C4H7K3O12P2 (P-1): theory against experiment

Volume: calculated: r2SCAN+rVV10 11.92 Å³/atom | lab: 12.42 Å³/atom (diffraction)